Calculated properties

HSE06@PBE predicts that BaCaF4(11-20) (space group R-3m) (4.2 Å thick) has an ionization potential of 8.64 eV.
DFT-PBEsol gives GaAlAs2(100) (space group Pmn2_1) (6.0 Å thick) an ionization potential of 5.23 eV.
HSE06@PBE gives a sheet of Hf4Se3S5 (space group Cm) (3 layers) an ionization potential of 6.37 eV.
WC predicts that the (100) surface of In2PAs (space group Pmn21) (6.4 Å film) has an ionization potential of 5.07 eV.
TPSS predicts that a slab model of the (110) surface of MgO (thickness t ≈ 12 Å) has an ionization potential of 4.59 eV.
DFT-PBE predicts that the (001) surface of cotunnite HfO2 (space group Pnma) (9.8 Å film) has an ionization potential of 7.58 eV.
DFT-PBEsol gives MgZn3O4(11-20) (space group P3m1) (4.9 Å thick) an ionization potential of 5.85 eV.
r2SCAN+D4 predicts that Th2CeO6(001) (space group Immm) (11.7 Å thick) has an ionization potential of 4.66 eV.
MS2 gives a sheet of Ge2SSe (space group P21/m) (2 layers) an ionization potential of 4.78 eV. As measured, Ge2SSe (alloy, Pnma) has an ionisation energy of 5.6 eV (XPS).
HSE06@PBE predicts that the (110) surface of BN (space group F-43m) (12.8 Å film) has an ionization potential of 7.59 eV.
MS2 predicts that SiSn(11-20) (space group P6_3mc) (6.3 Å thick hydrogen-passivated film) has an ionization potential of 5.32 eV.
DFT (LDA) gives an atomically thin sheet of WMoS4 (space group Cm) (thickness 1 layer) an ionization potential of 6.05 eV.